Simulation summary

MgZnO2 (space group Cmmm), +0.8% biaxial strain in the (001) plane by PET-OMAD-S (machine-learned potential) → energy relative to the unstrained structure 0.618 meV/atom, average in-plane normal stress (+ tensile, − compressive) 1.006 GPa
CaMg2Sb2 (space group P-3m1), -1.2% biaxial strain in the (10-10) plane by PBEsol → volume per atom 27.3 Å³/atom; vs experiment: unstrained CaMg2Sb2 (P-3m1): volume 28.51 Å³/atom (diffraction)
CaPbZrHfO6 (space group I-4) by PBEsol → volume per atom 13.3 Å³/atom
Cd4SnSiO8 (space group F-43m) by SevenNet-0+D3(BJ) (machine-learned potential) → arithmetic mean of the Voigt and Reuss shear moduli 37.10 GPa, Hill-averaged Young's modulus 102.0 GPa, single-crystal elastic constant C11 188.3 GPa, single-crystal elastic constant C12 110.0 GPa, single-crystal elastic constant C44 35.82 GPa, Poisson's ratio (Hill) 0.375
Cd2SSe (space group P4/mmm), -0.8% uniaxial strain along [001] by PBEsol (remark: without LO-TO splitting) → highest optical phonon frequency at Γ 210 cm-1
MnFeCoNi (space group Pmm2), +1.6% biaxial strain in the (001) plane by MEAM (force field) → energy relative to the unstrained structure 5.179 meV/atom, average in-plane normal stress (+ tensile, − compressive) 4.457 GPa
1T-TiSe2 (space group P-3m1) by r2SCAN (remark: doubtful: it includes the strain energy of another functional's geometry) → ΔH_f -1.27 eV atom⁻¹
AlIn2GaN2As2 (space group P2), +1.6% uniaxial strain along [010] by PBE → largest In–ligand distance in the first coordination shell 2.568 angstrom, average transverse strain -0.600 %
Ge3Si3N8 (space group R3), -3.6% biaxial strain in the (0001) plane by MACE-MPA-0+D3(BJ) (machine-learned potential) → energy relative to the unstrained structure 43.23 meV/atom, average in-plane normal stress (+ tensile, − compressive) -18.74 GPa
thortveitite (Sc2Si2O7) (space group C2/m) by PBE → harmonic mean of the directional hole effective masses 3.293 m₀
ScHf2TaO8 (space group I-4) by MACE-MPA-0 (machine-learned potential) → volume per atom 11.2 Å³/atom
LiBiZrTiO6 (space group Cm) by PBEsol → harmonic mean of the directional hole effective masses 1.817 m₀
Hf2Cr3N5 (space group I4/mmm) by PBE (remark: not the ground state) → near-Fermi-level density of states (DOS, window half-width ≈ 0.2 eV) 0.470 states/eV per atom, degree of spin polarisation around E_F 33.09 %, highest spin moment of any atom 2.551 μB
TaNbO5 (space group Pm), +2% uniaxial strain along [001] by LDA → volume per atom 13.3 Å³/atom
HgZn3Se4 (space group Cm) by HSE06@PBE → calculated direct band gap 1.478 eV
L10 FePd, at 10 GPa by r2SCAN → near-Fermi-level density of states (DOS, window half-width ≈ 0.2 eV) 0.573 states/eV per atom, mean magnitude of the group velocity on the Fermi surface 5.308 10⁵ m/s, degree of spin polarisation around E_F -55.97 %, highest spin moment of any atom 3.170 μB; vs experiment: FePd (P4/mmm) at ambient pressure: ordered moment 3.01 μB (for Fe, extrapolated from room temperature to 0 K, by neutron diffraction)